First-principles data

Crystal; Symmetry; Theory; Atomic volume [Å3/atom]; lab value
1H-AlCaSi; -; r2SCAN+rVV10; 22.1; -
Al₂CaSiP; P3m1; r²SCAN; 20.3; -
NaSrBi; P63/mmc; r2SCAN+rVV10; 33.0; -
WO₃; P31m; r2SCAN+U; 15.1; WO3 (P21/c): volume 13.24 Å³/atom (diffraction)
AuCsTe; P6̄m2; r2SCAN+rVV10; 35.7; AuCsTe (Pmma): volume 39.55 Å³/atom (diffraction)
Bi₂LuO₄Cl; P4/mmm; r2SCAN+D4; 16.2; volume 16.18 Å³/atom (diffraction)
Na₂GeS₃; Pnma; r²SCAN; 23.8; -
Al₂GaLi₃O₆; P4₃2₁2; r²SCAN; 10.6; -
Au2Zn; I4/mmm; r²SCAN; 16.2; -
Na₂GeSe₂; P2₁/m; r²SCAN; 27.4; -
Ga₂Te₅N₂H₄; P1; HSE06+D3; 20.1; -
CaSO₄; I222; r²SCAN; 14.0; CaSO4 (Cmcm): volume 12.73 Å³/atom (diffraction)
NdZn2; Imma; r²SCAN; 21.1; volume 21.44 Å³/atom (diffraction)
MgNH; P4/nmm; r2SCAN+rVV10; 10.7; MgNH (P6/m): volume 11.87 Å³/atom (300 K, diffraction)
PdMo2O7; C2; HSE; 23.3; -
Y₂Se₃Br; Cmcm; rev-vdW-DF2; 27.6; -
ordered Ga₀.₂Al₀.₈As; Imm2; r2SCAN+rVV10; 22.7; -
Cu₂LaBaSb₂; P6̄m2; r²SCAN; 27.0; -
ordered LiNi₂Ge₀.₅Si₀.₅; P4/mmm; r²SCAN; 10.7; -
Tm4RhHg3; P4/mmm; GGA-PBEsol; 22.1; -
AuICl₂; C2/m; rev-vdW-DF2; 29.9; -
Ni₆VSc; P6₃/mmc; r²SCAN; 11.5; -
SnTa₂; Cmcm; r²SCAN; 18.9; -
YLa₃I₂O₁₂Cl₂; P2; r²SCAN; 15.9; -